Calculated properties

elpasolite Cs2NaYF6 [Fm-3m] by DFT (r2SCAN) => a-axis lattice constant 9.012 Å; vs experiment: a = 9.057 Å (powder X-ray diffraction)
L11 CuNi, (10-10) facet, t_film = 5.7 Å by DFT (r2SCAN) => E_surf 2.28 J/m2
ordered Sn0.625Si0.375 [P-43m, cubic] by DFT (r2SCAN) (remark: doubtful: it includes the strain energy of another functional's geometry) => ΔE_mix vs. Fd-3m Si and Fd-3m Sn 143.4 meV/atom
ordered PtGe0.5Si0.5, (001)-oriented film, thickness t ≈ 11 Å (ordered-cell indices), Sn substitution at the outermost Si sites by HSEsol => calculated band gap 0.00 eV
ordered Mg0.5Zn0.5O [Cmmm, orthorhombic], (010) facet, t_film = 7.7 Å by DFT (LDA) => average nearest-neighbor distance 1.883 Å, slab thickness between the outermost nuclei 6.823 Å, shortest nearest-neighbor distance 1.871 Å
LiMoC2 (lithium molybdenum carbide) [R-3m, rhombohedral], W incorporated on the Mo sublattice, on 1 of 7 sublattice sites by DFT (r2SCAN) => energy of substitution -0.19 eV
ZnAuGe2 (zinc gold germanide) [Pmn21, orthorhombic] by DFT-PBE => atomic volume 19.0 Å^3/atom
CaF2-type Al2Pt by DFT-PBE => a-axis lattice constant 5.944 Å, crystallographic density Dx 7.878 g/cm³, average nearest-neighbor distance 2.574 Å, shortest nearest-neighbor distance 2.574 Å; vs experiment: a = 5.91 Å (fluorite, 298 K), density = 7.963 g/cm³ (X-ray)
In2GaAlO6 (indium gallium aluminum oxide) [P-6m2, hexagonal], neutral Cu at an interstitial site, vs. pure elements, 30 atoms/cell by MACE-MPA-0 (machine-learned potential) => defect formation energy 3.28 eV
C, Li on a lattice site in a sheet, on 1 of 32 sublattice sites by PW91 (remark: doubtful: the moment doesn't fit the electron count, so bands are partly filled on this k-mesh) => total spin magnetic moment of the cell 2.556 Bohr magnetons, largest on-site spin moment 0.246 Bohr magnetons
Ta-W compound TaW [Cmmm, orthorhombic] by DFT (r2SCAN) => density of states within about 0.2 eV of the Fermi energy 0.759 states/eV per atom, Fermi velocity averaged over the Fermi surface 6.274 10⁵ m/s
CdSe (cadmium selenide), (110)-oriented film, approx. thickness 13 Å, S instead of the outermost Se by MS2 => CBM depth below vacuum 4.55 eV